Simulation summary

r2SCAN predicts that PdCl3 (C2) has an electronic contribution to the dielectric constant from r2SCAN of 10.90.

r2SCAN gives Tl2TeCl6 (P21/c) an electronic contribution to the dielectric constant from r2SCAN of 4.20.

r2SCAN gives KCaCl3 (R3c) an electronic contribution to the dielectric constant from r2SCAN of 2.51.

r2SCAN gives Rb(ClO4)Ne (Cmcm) an electronic contribution to the dielectric constant from r2SCAN of 1.93.

r2SCAN gives K2B12H12 (Fm-3) an electronic contribution to the dielectric constant from r2SCAN of 2.56.

r2SCAN predicts that CaB4O7 (Pmn2_1) has an electronic contribution to the dielectric constant from r2SCAN of 3.02.

r2SCAN predicts that Li4PbSnS4 (P3m1) has an electronic contribution to the dielectric constant from r2SCAN of 7.48.

r2SCAN predicts that Li4H(NH2)3 (P1) has an electronic contribution to the dielectric constant from r2SCAN of 2.61.

r2SCAN gives CdHfN2 (P3m1) an electronic contribution to the dielectric constant from r2SCAN of 8.17.

r2SCAN gives rock-salt BaO (Fm-3m) an electronic contribution to the dielectric constant from r2SCAN of 3.88. Experiment gives it an electronic permittivity of 4 (298 K).

r2SCAN predicts that Cs2CaCl4 (Pbam) has an electronic contribution to the dielectric constant from r2SCAN of 2.51.

r2SCAN predicts that Pb2P2Se6 (P2_1/c) has an electronic contribution to the dielectric constant from r2SCAN of 8.95.

r2SCAN gives LaN (Pnma) an electronic contribution to the dielectric constant from r2SCAN of 11.12.

r2SCAN predicts that MgZnTi2O6 (R3) has an electronic contribution to the dielectric constant from r2SCAN of 4.86.

r2SCAN predicts that CsNaAs2O6 (C2) has an electronic contribution to the dielectric constant from r2SCAN of 2.41.

r2SCAN gives NaLiTe (Pnma) an electronic contribution to the dielectric constant from r2SCAN of 4.82.

r2SCAN predicts that BaF2 (P6_3/mmc) has an electronic contribution to the dielectric constant from r2SCAN of 2.59. In experiments on BaF2 (Fm-3m), the electronic permittivity is 2.16.

r2SCAN gives CuGaGeS4 (I-4) an electronic contribution to the dielectric constant from r2SCAN of 6.63.

r2SCAN gives Sr2CoH5 (P4/nmm) an electronic contribution to the dielectric constant from r2SCAN of 8.99.

r2SCAN predicts that TeO2 (P2_1/c) has an electronic contribution to the dielectric constant from r2SCAN of 4.50. As measured, TeO2 (alpha, tetragonal paratellurite, P41212) has an electronic permittivity of 5.38 (single crystal, along c, 300 K, FT-IR reflectance).

r2SCAN predicts that La3CuSnS7 (P6_3) has an electronic contribution to the dielectric constant from r2SCAN of 6.79.

r2SCAN predicts that Hg2Sb2O7 (Fd-3m) has an electronic contribution to the dielectric constant from r2SCAN of 5.01.

r2SCAN predicts that NaOCN (Pmn2_1) has an electronic contribution to the dielectric constant from r2SCAN of 2.21.

r2SCAN predicts that RbAl(SO4)2 (P-3m1) has an electronic contribution to the dielectric constant from r2SCAN of 2.26.

r2SCAN gives BiSiS3 (P2_1/c) an electronic contribution to the dielectric constant from r2SCAN of 8.64.

r2SCAN gives Tl2PdCl4 (P4/mmm) an electronic contribution to the dielectric constant from r2SCAN of 3.81.

r2SCAN predicts that monoclinic HfO2 (P2_1/c) has an electronic contribution to the dielectric constant from r2SCAN of 4.54. In the lab, HfO2 (phase not stated) shows an electronic permittivity of 4 (from refractive index squared).

r2SCAN predicts that Cs2PdI2Cl4 (I4/mmm) has an electronic contribution to the dielectric constant from r2SCAN of 7.63.

r2SCAN predicts that IrPSe (P213) has an electronic contribution to the dielectric constant from r2SCAN of 14.25.

r2SCAN gives PTeO3F3 (Cc) an electronic contribution to the dielectric constant from r2SCAN of 2.60.

r2SCAN gives Li14Si3O13 (C2) an electronic contribution to the dielectric constant from r2SCAN of 2.59.

r2SCAN predicts that Ag7ZrF15 (Cm) has an electronic contribution to the dielectric constant from r2SCAN of 6.07.